Within SCAN, InAlZnO₄ [R3m, rhombohedral] is found to have a calculated band gap Eg of 2.30 eV.
Within r2SCAN meta-GGA, C15 CaNi₂ is found to have a calculated band gap Eg of 0.00 eV. Experimentally, it has a band gap of 0 eV (a metal, no gap).
Within DFT-LDA, Fe2NiSi [F-43m] (at 10 GPa) is found to have a calculated band gap Eg of 0.00 eV.
Within HSE06 hybrid DFT, ordered Hf₀.₅Ti₀.₅Cl₄ [P2, monoclinic] (uniaxially strained by +1.5% along [001]) is found to have a calculated band gap Eg of 3.63 eV.
Within TPSS, 4H-SiC is found to have a calculated band gap Eg of 2.36 eV. Experimentally, it has a band gap of 3.26 eV (4H, below 5 K).
Within DFT (PBEsol), CdZn₂O₃ [C2, monoclinic] (fixed MgZn₂O₃ cell) (remark: doubtful: the gap is so narrow that the bands may be crossed or inverted) is found to have a calculated band gap Eg of 0.12 eV.
Within r2SCAN meta-GGA, W2Fe4ZnSn [R-3m] (spins ferromagnetic) is found to have a calculated band gap Eg of 0.00 eV.
Within rev-vdW-DF2, Li₂AuSn [F4̄3m, cubic] ((111) plane strained biaxially by -1.2%) is found to have a calculated band gap Eg of 0.00 eV.
A sheet of GeSe (+1.5% biaxial strain in its plane) was studied in DFT (PBE), where its calculated band gap Eg equals 1.25 eV.
Cu₂InScO₄ [P2/m, monoclinic] (fixed Cu₂InAlO₄ cell) was studied in DFT (PBEsol), where its calculated band gap Eg equals 1.66 eV.
TiCu [P6̄m2, hexagonal] was studied in DFT (PBE), where its calculated band gap Eg equals 0.00 eV.
TiTaSiGe [Pmm2] (-2% uniaxial strain along [010]) was studied in r2SCAN+rVV10, where its calculated band gap Eg equals 0.00 eV.
Within r2SCAN meta-GGA, LaHfTaO₆ [P312, trigonal] is found to have a calculated band gap Eg of 4.70 eV.
Ca2NCl [R-3m] was studied in HSE06@PBE, where its calculated band gap Eg equals 3.69 eV.
Within DFT (PBEsol), ordered FeGa₁.₅Al₁.₅ [P2/m, monoclinic] ((001) plane strained biaxially by +1.5%) is found to have a calculated band gap Eg of 0.30 eV.
Within DFT (PBE), Fe5NiO8 [R-3m] (-1.5% biaxial strain in the (10-10) plane) (remark: not the ground state; doubtful) is found to have a calculated band gap Eg of 0.00 eV.
Within HSE06 hybrid DFT, Cu₂InAlO₄ [P2/m, monoclinic] is found to have a calculated band gap Eg of 2.52 eV.
yavapaiite-type BaGeP2O8 [C2/m] was studied in HSE06@PBE, where its calculated band gap Eg equals 6.38 eV.
Within rVV10, GaAl3N4 [Pmm2] is found to have a calculated band gap Eg of 2.33 eV. In experiments on GaAl3N4 (alloy, P63mc), the band gap is 5.2 eV (film, doped, 295 K, photoluminescence).
Zn5SSe3Te [Imm2] (-0.8% biaxial strain in the (001) plane) was studied in DFT-LDA, where its calculated band gap Eg equals 0.74 eV.
WMo2VO8 [Pmm2] was studied in rev-vdW-DF2, where its calculated band gap Eg equals 0.00 eV.
SnGe₃Si₂N₈ [C2, monoclinic] was studied in HSE06@PBE, where its calculated band gap Eg equals 3.36 eV.
Y₃AlO₆ [R3, rhombohedral] was studied in HSE06@PBE, where its calculated band gap Eg equals 6.42 eV.
In₂PI [R3m, rhombohedral] (at 0.5 GPa) was studied in PBE+D3(BJ), where its calculated band gap Eg equals 0.78 eV.